Computed values

AgCuSc2Te4 (space group P3m1), temperature: 300 by r²SCAN → largest principal value of the r2SCAN BTE lattice thermal conductivity tensor at 300 K 1.79 W/(m K), mean κ_lat at 300 K with no phonon–isotope scattering (r2SCAN phonon BTE) 1.50 W/(m K), four-phonon contribution to the total scattering rate of heat-carrying phonons at 300 K (BTE, r2SCAN) 15.5 %, phonon mean free path at which the normalized cumulative κ_L reaches 0.5 (BTE with r2SCAN, T = 300 K) 30.8 nm, κ_ph,a (300 K, r2SCAN BTE) 1.79 W/(m K), κ_L along b at 300 K (r2SCAN, phonon BTE) 1.79 W/(m K)
Al5BeC2N3 (space group R3m), temperature: 300 by r2SCAN+rVV10 → largest principal value of the r2SCAN BTE lattice thermal conductivity tensor at 300 K 45.19 W/(m K), mean κ_lat at 300 K with no phonon–isotope scattering (r2SCAN phonon BTE) 41.27 W/(m K), four-phonon contribution to the total scattering rate of heat-carrying phonons at 300 K (BTE, r2SCAN) 3.7 %, phonon mean free path at which the normalized cumulative κ_L reaches 0.5 (BTE with r2SCAN, T = 300 K) 86.7 nm, κ_ph,a (300 K, r2SCAN BTE) 45.19 W/(m K), κ_L along b at 300 K (r2SCAN, phonon BTE) 45.19 W/(m K)
Cu2Li4S8TaV (space group P-4m2), temperature: 300 by r²SCAN → largest principal value of the r2SCAN BTE lattice thermal conductivity tensor at 300 K 7.87 W/(m K), mean κ_lat at 300 K with no phonon–isotope scattering (r2SCAN phonon BTE) 4.27 W/(m K), four-phonon contribution to the total scattering rate of heat-carrying phonons at 300 K (BTE, r2SCAN) 20.2 %, phonon mean free path at which the normalized cumulative κ_L reaches 0.5 (BTE with r2SCAN, T = 300 K) 45.4 nm, κ_ph,a (300 K, r2SCAN BTE) 2.42 W/(m K), κ_L along b at 300 K (r2SCAN, phonon BTE) 2.42 W/(m K)
ordered BeSe0.5S0.5 (space group P-4m2), temperature: 300, grain: 100 by r²SCAN → largest principal value of the r2SCAN BTE lattice thermal conductivity tensor at 300 K 85.94 W/(m K), mean κ_lat at 300 K with no phonon–isotope scattering (r2SCAN phonon BTE) 99.65 W/(m K), four-phonon contribution to the total scattering rate of heat-carrying phonons at 300 K (BTE, r2SCAN) 4.4 %, phonon mean free path at which the normalized cumulative κ_L reaches 0.5 (BTE with r2SCAN, T = 300 K) 222.7 nm, κ_ph,a (300 K, r2SCAN BTE) 85.94 W/(m K), κ_L along b at 300 K (r2SCAN, phonon BTE) 85.94 W/(m K)
Au3InO6 (space group C2/m), temperature: 300 by r²SCAN → largest principal value of the r2SCAN BTE lattice thermal conductivity tensor at 300 K 6.97 W/(m K), mean κ_lat at 300 K with no phonon–isotope scattering (r2SCAN phonon BTE) 5.09 W/(m K), four-phonon contribution to the total scattering rate of heat-carrying phonons at 300 K (BTE, r2SCAN) 12.6 %, phonon mean free path at which the normalized cumulative κ_L reaches 0.5 (BTE with r2SCAN, T = 300 K) 19.2 nm, κ_ph,a (300 K, r2SCAN BTE) 5.51 W/(m K), κ_L along b at 300 K (r2SCAN, phonon BTE) 6.28 W/(m K)
Bi3DyO13PbSi3 (space group P3), temperature: 300 by r²SCAN → largest principal value of the r2SCAN BTE lattice thermal conductivity tensor at 300 K 0.85 W/(m K), mean κ_lat at 300 K with no phonon–isotope scattering (r2SCAN phonon BTE) 0.81 W/(m K), four-phonon contribution to the total scattering rate of heat-carrying phonons at 300 K (BTE, r2SCAN) 24.4 %, phonon mean free path at which the normalized cumulative κ_L reaches 0.5 (BTE with r2SCAN, T = 300 K) 4.4 nm, κ_ph,a (300 K, r2SCAN BTE) 0.85 W/(m K), κ_L along b at 300 K (r2SCAN, phonon BTE) 0.85 W/(m K)
GaN (space group R3m) by r²SCAN → largest principal value of the r2SCAN BTE lattice thermal conductivity tensor at 300 K 192.45 W/(m K)
β-Y2Si2O7 (space group C2/m), temperature: 300 by r²SCAN → largest principal value of the r2SCAN BTE lattice thermal conductivity tensor at 300 K 10.79 W/(m K), mean κ_lat at 300 K with no phonon–isotope scattering (r2SCAN phonon BTE) 8.51 W/(m K), four-phonon contribution to the total scattering rate of heat-carrying phonons at 300 K (BTE, r2SCAN) 14.9 %, phonon mean free path at which the normalized cumulative κ_L reaches 0.5 (BTE with r2SCAN, T = 300 K) 38.8 nm, κ_ph,a (300 K, r2SCAN BTE) 10.77 W/(m K), κ_L along b at 300 K (r2SCAN, phonon BTE) 6.34 W/(m K) [observed: thermal conductivity = 6.3 W/(m K) (polycrystal, 295 K, steady-state thermoreflectance)]
AlBN2 (space group I-42d), temperature: 300, grain: 20 by r²SCAN → largest principal value of the r2SCAN BTE lattice thermal conductivity tensor at 300 K 120.13 W/(m K), mean κ_lat at 300 K with no phonon–isotope scattering (r2SCAN phonon BTE) 115.84 W/(m K), four-phonon contribution to the total scattering rate of heat-carrying phonons at 300 K (BTE, r2SCAN) 1.1 %, phonon mean free path at which the normalized cumulative κ_L reaches 0.5 (BTE with r2SCAN, T = 300 K) 144.1 nm, κ_ph,a (300 K, r2SCAN BTE) 120.13 W/(m K), κ_L along b at 300 K (r2SCAN, phonon BTE) 120.13 W/(m K)
ZnGa2TiN4 (space group I-42m), temperature: 300 by r²SCAN → largest principal value of the r2SCAN BTE lattice thermal conductivity tensor at 300 K 60.40 W/(m K), mean κ_lat at 300 K with no phonon–isotope scattering (r2SCAN phonon BTE) 64.13 W/(m K), four-phonon contribution to the total scattering rate of heat-carrying phonons at 300 K (BTE, r2SCAN) 3.7 %, phonon mean free path at which the normalized cumulative κ_L reaches 0.5 (BTE with r2SCAN, T = 300 K) 233.0 nm, κ_ph,a (300 K, r2SCAN BTE) 60.40 W/(m K), κ_L along b at 300 K (r2SCAN, phonon BTE) 60.40 W/(m K)
aluminium orthoborate (AlBO3) (space group C2/m), temperature: 300 by r²SCAN → largest principal value of the r2SCAN BTE lattice thermal conductivity tensor at 300 K 56.27 W/(m K), mean κ_lat at 300 K with no phonon–isotope scattering (r2SCAN phonon BTE) 45.36 W/(m K), four-phonon contribution to the total scattering rate of heat-carrying phonons at 300 K (BTE, r2SCAN) 4.0 %, phonon mean free path at which the normalized cumulative κ_L reaches 0.5 (BTE with r2SCAN, T = 300 K) 66.0 nm, κ_ph,a (300 K, r2SCAN BTE) 24.32 W/(m K), κ_L along b at 300 K (r2SCAN, phonon BTE) 56.27 W/(m K)
Ge4Li3MoNb3Ru4 (space group Cm), temperature: 300 by r²SCAN → largest principal value of the r2SCAN BTE lattice thermal conductivity tensor at 300 K 18.81 W/(m K), mean κ_lat at 300 K with no phonon–isotope scattering (r2SCAN phonon BTE) 19.49 W/(m K), four-phonon contribution to the total scattering rate of heat-carrying phonons at 300 K (BTE, r2SCAN) 3.8 %, phonon mean free path at which the normalized cumulative κ_L reaches 0.5 (BTE with r2SCAN, T = 300 K) 55.0 nm, κ_ph,a (300 K, r2SCAN BTE) 17.52 W/(m K), κ_L along b at 300 K (r2SCAN, phonon BTE) 18.81 W/(m K)
Pb4Sn2TaAsO13 (space group Pmn21) by r²SCAN → largest principal value of the r2SCAN BTE lattice thermal conductivity tensor at 300 K 1.21 W/(m K)
ScAlO3 (space group C2/m), temperature: 300, grain: 1 by r²SCAN → largest principal value of the r2SCAN BTE lattice thermal conductivity tensor at 300 K 37.20 W/(m K), mean κ_lat at 300 K with no phonon–isotope scattering (r2SCAN phonon BTE) 26.19 W/(m K), four-phonon contribution to the total scattering rate of heat-carrying phonons at 300 K (BTE, r2SCAN) 3.0 %, phonon mean free path at which the normalized cumulative κ_L reaches 0.5 (BTE with r2SCAN, T = 300 K) 65.4 nm, κ_ph,a (300 K, r2SCAN BTE) 17.31 W/(m K), κ_L along b at 300 K (r2SCAN, phonon BTE) 37.20 W/(m K)
BaPt2S3 (space group P4_12_12), temperature: 300 by r²SCAN → largest principal value of the r2SCAN BTE lattice thermal conductivity tensor at 300 K 1.55 W/(m K), mean κ_lat at 300 K with no phonon–isotope scattering (r2SCAN phonon BTE) 1.52 W/(m K), four-phonon contribution to the total scattering rate of heat-carrying phonons at 300 K (BTE, r2SCAN) 10.0 %, phonon mean free path at which the normalized cumulative κ_L reaches 0.5 (BTE with r2SCAN, T = 300 K) 8.0 nm, κ_ph,a (300 K, r2SCAN BTE) 1.55 W/(m K), κ_L along b at 300 K (r2SCAN, phonon BTE) 1.55 W/(m K)
calcium hafnium oxide (CaHfO3) (space group R3c) by r²SCAN → largest principal value of the r2SCAN BTE lattice thermal conductivity tensor at 300 K 8.46 W/(m K)
ordered Mg0.5Zn0.5Br2 (space group Cmcm) by r²SCAN → largest principal value of the r2SCAN BTE lattice thermal conductivity tensor at 300 K 1.75 W/(m K)
AlGaO6Te (space group P-42_1m) by r²SCAN → largest principal value of the r2SCAN BTE lattice thermal conductivity tensor at 300 K 24.80 W/(m K)
ordered Ge0.5Si0.5O2 (space group I-4), temperature: 300 by r²SCAN → largest principal value of the r2SCAN BTE lattice thermal conductivity tensor at 300 K 13.38 W/(m K), mean κ_lat at 300 K with no phonon–isotope scattering (r2SCAN phonon BTE) 12.01 W/(m K), four-phonon contribution to the total scattering rate of heat-carrying phonons at 300 K (BTE, r2SCAN) 39.7 %, phonon mean free path at which the normalized cumulative κ_L reaches 0.5 (BTE with r2SCAN, T = 300 K) 20.5 nm, κ_ph,a (300 K, r2SCAN BTE) 13.38 W/(m K), κ_L along b at 300 K (r2SCAN, phonon BTE) 13.38 W/(m K)
Tm3YO6 (space group Ibca) by r²SCAN → largest principal value of the r2SCAN BTE lattice thermal conductivity tensor at 300 K 12.39 W/(m K)
CuGe5Ni4ScTi4 (space group R3m), temperature: 300 by r²SCAN → largest principal value of the r2SCAN BTE lattice thermal conductivity tensor at 300 K 16.87 W/(m K), mean κ_lat at 300 K with no phonon–isotope scattering (r2SCAN phonon BTE) 16.12 W/(m K), four-phonon contribution to the total scattering rate of heat-carrying phonons at 300 K (BTE, r2SCAN) 3.3 %, phonon mean free path at which the normalized cumulative κ_L reaches 0.5 (BTE with r2SCAN, T = 300 K) 52.9 nm, κ_ph,a (300 K, r2SCAN BTE) 16.87 W/(m K), κ_L along b at 300 K (r2SCAN, phonon BTE) 16.87 W/(m K)
Bi2O5Sr2 (space group Pnma), temperature: 300 by r²SCAN → largest principal value of the r2SCAN BTE lattice thermal conductivity tensor at 300 K 3.93 W/(m K), mean κ_lat at 300 K with no phonon–isotope scattering (r2SCAN phonon BTE) 2.99 W/(m K), four-phonon contribution to the total scattering rate of heat-carrying phonons at 300 K (BTE, r2SCAN) 6.0 %, phonon mean free path at which the normalized cumulative κ_L reaches 0.5 (BTE with r2SCAN, T = 300 K) 46.3 nm, κ_ph,a (300 K, r2SCAN BTE) 3.93 W/(m K), κ_L along b at 300 K (r2SCAN, phonon BTE) 1.77 W/(m K)
K2HgZn2SiTe6 (space group C2/c), temperature: 300 by r²SCAN → largest principal value of the r2SCAN BTE lattice thermal conductivity tensor at 300 K 0.34 W/(m K), mean κ_lat at 300 K with no phonon–isotope scattering (r2SCAN phonon BTE) 0.29 W/(m K), four-phonon contribution to the total scattering rate of heat-carrying phonons at 300 K (BTE, r2SCAN) 18.3 %, phonon mean free path at which the normalized cumulative κ_L reaches 0.5 (BTE with r2SCAN, T = 300 K) 16.0 nm, κ_ph,a (300 K, r2SCAN BTE) 0.34 W/(m K), κ_L along b at 300 K (r2SCAN, phonon BTE) 0.32 W/(m K)
BaCd2Li2NaSb4Y (space group P2_1/m), temperature: 300 by r²SCAN → largest principal value of the r2SCAN BTE lattice thermal conductivity tensor at 300 K 1.27 W/(m K), mean κ_lat at 300 K with no phonon–isotope scattering (r2SCAN phonon BTE) 1.04 W/(m K), four-phonon contribution to the total scattering rate of heat-carrying phonons at 300 K (BTE, r2SCAN) 18.7 %, phonon mean free path at which the normalized cumulative κ_L reaches 0.5 (BTE with r2SCAN, T = 300 K) 22.4 nm, κ_ph,a (300 K, r2SCAN BTE) 1.03 W/(m K), κ_L along b at 300 K (r2SCAN, phonon BTE) 1.27 W/(m K)
AlSiCN (space group P3m1), temperature: 300 by r²SCAN → largest principal value of the r2SCAN BTE lattice thermal conductivity tensor at 300 K 325.60 W/(m K), mean κ_lat at 300 K with no phonon–isotope scattering (r2SCAN phonon BTE) 302.63 W/(m K), four-phonon contribution to the total scattering rate of heat-carrying phonons at 300 K (BTE, r2SCAN) 1.5 %, phonon mean free path at which the normalized cumulative κ_L reaches 0.5 (BTE with r2SCAN, T = 300 K) 418.7 nm, κ_ph,a (300 K, r2SCAN BTE) 325.60 W/(m K), κ_L along b at 300 K (r2SCAN, phonon BTE) 325.60 W/(m K)
Mn9Nd7O28 (space group Pm), temperature: 300 by r²SCAN (remark: without scattering by spins) → largest principal value of the r2SCAN BTE lattice thermal conductivity tensor at 300 K 4.44 W/(m K), mean κ_lat at 300 K with no phonon–isotope scattering (r2SCAN phonon BTE) 3.96 W/(m K), κ_ph,a (300 K, r2SCAN BTE) 4.18 W/(m K), κ_L along b at 300 K (r2SCAN, phonon BTE) 3.53 W/(m K), c-axis κ_lat at 300 K from first-principles Boltzmann transport (r²SCAN) 4.05 W/(m K)
olivine-type beryllium aluminium oxide, temperature: 300 by r²SCAN → largest principal value of the r2SCAN BTE lattice thermal conductivity tensor at 300 K 34.84 W/(m K), mean κ_lat at 300 K with no phonon–isotope scattering (r2SCAN phonon BTE) 28.97 W/(m K), four-phonon contribution to the total scattering rate of heat-carrying phonons at 300 K (BTE, r2SCAN) 2.9 %, phonon mean free path at which the normalized cumulative κ_L reaches 0.5 (BTE with r2SCAN, T = 300 K) 48.5 nm, κ_ph,a (300 K, r2SCAN BTE) 20.65 W/(m K), κ_L along b at 300 K (r2SCAN, phonon BTE) 30.85 W/(m K) [observed: thermal conductivity = 0.23 W/(cm K) (alexandrite, 300 K)]
AlSSi (space group R-3m), temperature: 300 by r2SCAN+rVV10 → largest principal value of the r2SCAN BTE lattice thermal conductivity tensor at 300 K 41.00 W/(m K), mean κ_lat at 300 K with no phonon–isotope scattering (r2SCAN phonon BTE) 29.01 W/(m K), four-phonon contribution to the total scattering rate of heat-carrying phonons at 300 K (BTE, r2SCAN) 7.0 %, phonon mean free path at which the normalized cumulative κ_L reaches 0.5 (BTE with r2SCAN, T = 300 K) 74.1 nm, κ_ph,a (300 K, r2SCAN BTE) 41.00 W/(m K), κ_L along b at 300 K (r2SCAN, phonon BTE) 41.00 W/(m K)
molybdic anhydride (MoO3) (space group Pc), temperature: 300 by r²SCAN → largest principal value of the r2SCAN BTE lattice thermal conductivity tensor at 300 K 5.02 W/(m K), mean κ_lat at 300 K with no phonon–isotope scattering (r2SCAN phonon BTE) 4.50 W/(m K), four-phonon contribution to the total scattering rate of heat-carrying phonons at 300 K (BTE, r2SCAN) 7.9 %, phonon mean free path at which the normalized cumulative κ_L reaches 0.5 (BTE with r2SCAN, T = 300 K) 12.0 nm, κ_ph,a (300 K, r2SCAN BTE) 4.86 W/(m K), κ_L along b at 300 K (r2SCAN, phonon BTE) 5.02 W/(m K)
stannite CdCu2SiTe4 (space group I-42m) by r2SCAN+rVV10 → largest principal value of the r2SCAN BTE lattice thermal conductivity tensor at 300 K 5.43 W/(m K)
CGaNSi (space group P3m1), temperature: 300 by r²SCAN → largest principal value of the r2SCAN BTE lattice thermal conductivity tensor at 300 K 221.09 W/(m K), mean κ_lat at 300 K with no phonon–isotope scattering (r2SCAN phonon BTE) 223.45 W/(m K), four-phonon contribution to the total scattering rate of heat-carrying phonons at 300 K (BTE, r2SCAN) 2.3 %, phonon mean free path at which the normalized cumulative κ_L reaches 0.5 (BTE with r2SCAN, T = 300 K) 887.0 nm, κ_ph,a (300 K, r2SCAN BTE) 221.09 W/(m K), κ_L along b at 300 K (r2SCAN, phonon BTE) 221.09 W/(m K)
MgBeGeO4 (space group Pnma), temperature: 300 by r²SCAN → largest principal value of the r2SCAN BTE lattice thermal conductivity tensor at 300 K 20.20 W/(m K), mean κ_lat at 300 K with no phonon–isotope scattering (r2SCAN phonon BTE) 17.35 W/(m K), four-phonon contribution to the total scattering rate of heat-carrying phonons at 300 K (BTE, r2SCAN) 2.7 %, phonon mean free path at which the normalized cumulative κ_L reaches 0.5 (BTE with r2SCAN, T = 300 K) 56.1 nm, κ_ph,a (300 K, r2SCAN BTE) 10.56 W/(m K), κ_L along b at 300 K (r2SCAN, phonon BTE) 20.20 W/(m K)